DFT results

When zinc-blende ZnO is calculated with DFT (PBEsol), the bulk modulus B0 is 145 GPa. When ZnO (wurtzite, P63mc) is measured, the bulk modulus is 139 GPa (low-temperature limit).
When InP is calculated with PW91, the bulk modulus B0 is 60 GPa. Experimentally, InP (F-43m) has a bulk modulus of 72.5 GPa.
We ran PET-OMat-S (machine-learned potential) on Ge3Sn (space group Cm, no. 8) and found that its bulk modulus B0 is 49 GPa.
We ran MACE-MPA-0 (machine-learned potential) on Li4CS6O (space group P31m, no. 157) and found that its bulk modulus B0 is 40 GPa.
We ran MACE-MPA-0 (machine-learned potential) on TiCoCu2 (space group P4mm) and found that its bulk modulus B0 is 158 GPa.
When WS2 (space group Pa-3) is calculated with vdW-DF-cx, the bulk modulus B0 is 163 GPa. In the lab, WS2 (P63/mmc) shows a bulk modulus of 61 GPa.
We ran PET-OMat-S (machine-learned potential) on LaCu3Sn2 (space group P6/mmm, no. 191) and found that its bulk modulus B0 is 75 GPa.
When Fe2PtPd (space group P4/mmm, no. 123) is calculated with EAM (force field), the bulk modulus B0 is 190 GPa.
We ran r2SCAN meta-GGA on rock-salt ZrN (space group Fm-3m) and found that its bulk modulus B0 is 264 GPa. When ZrN (Fm-3m) is measured, the bulk modulus is 248 GPa.
We ran DFT (PBEsol) on omega-phase Hf and found that its bulk modulus B0 is 113 GPa. In experiments on Hf (P63/mmc), the bulk modulus is 108.9 GPa (298 K).
We ran DFT (PBEsol) on Li2BiSbF12 (space group P-1, no. 2) and found that its bulk modulus B0 is 19 GPa.
We ran PET-OMat-S (machine-learned potential) on TaVC2 (space group P-6m2, no. 187) and found that its bulk modulus B0 is 232 GPa.
When Li2AuAgSn2 (space group P-6m2) is calculated with PET-OMAD-S (machine-learned potential), the bulk modulus B0 is 63 GPa.
We ran PET-OMat-S (machine-learned potential) on CdZnSe2 (space group R3m, no. 160) and found that its bulk modulus B0 is 48 GPa.
We ran PET-MAD-S 1.6+D3(BJ) (machine-learned potential) on WMoO4 (space group P-6m2, no. 187) and found that its bulk modulus B0 is 89 GPa.
We ran DFT (PBE) on NbPtSi (space group F-43m, no. 216) and found that its bulk modulus B0 is 177 GPa.
We ran DFT (PBEsol) on Al2AsSb (space group F-43m, no. 216) and found that its bulk modulus B0 is 61 GPa.
When Cu2CoAl (space group P3m1, no. 156) is calculated with PET-OMat-S (machine-learned potential), the bulk modulus B0 is 135 GPa.
When HfTa2C3 (space group I4/mmm, no. 139) is calculated with DFT (PBEsol), the bulk modulus B0 is 312 GPa.
When NaNbSe2 (space group P63/mmc) is calculated with PET-OMAD-S (machine-learned potential), the bulk modulus B0 is 65 GPa.
We ran DFT (PBE) on BaCaHf2O6 (space group P4/mmm, no. 123) and found that its bulk modulus B0 is 162 GPa.
We ran GFN1-xTB (tight binding) on Ga5AlPAs5 (space group Pm) and found that its bulk modulus B0 is 57 GPa.
We ran DFT (PBEsol) on In4PAsSb2 (space group P3m1, no. 156) and found that its bulk modulus B0 is 49 GPa.
When Cs-I is calculated with PBE+D4, the bulk modulus B0 is 2 GPa. When Cs (Im-3m) is measured, the bulk modulus is 2.1 GPa (bcc).
When CSi7 (space group Pm, no. 6) is calculated with DFT (PBEsol), the bulk modulus B0 is 105 GPa.
When Ga3PAs2 (space group P3m1, no. 156) (at the lattice parameters of In3PAs2) is calculated with PET-MAD-S 1.6+D3(BJ) (machine-learned potential), the bulk modulus B0 is 25 GPa.
We ran MACE-MPA-0 (machine-learned potential) on SbGa2Al3N6 (space group Cm) and found that its bulk modulus B0 is 143 GPa.
When rutile-type IrO2 is calculated with DFT (PBEsol), the bulk modulus B0 is 300 GPa.
We ran EAM (force field) on AgCuAl (space group P3m1, no. 156) and found that its bulk modulus B0 is 120 GPa.
When Sr2Bi2Se5 (space group P-3m1, no. 164) is calculated with rev-vdW-DF2, the bulk modulus B0 is 39 GPa.
We ran DFT-LDA on BaSeS (space group Cc, no. 9) and found that its bulk modulus B0 is 42 GPa.
When Ga3P2As (space group P3m1) is calculated with GFN1-xTB (tight binding), the bulk modulus B0 is 65 GPa.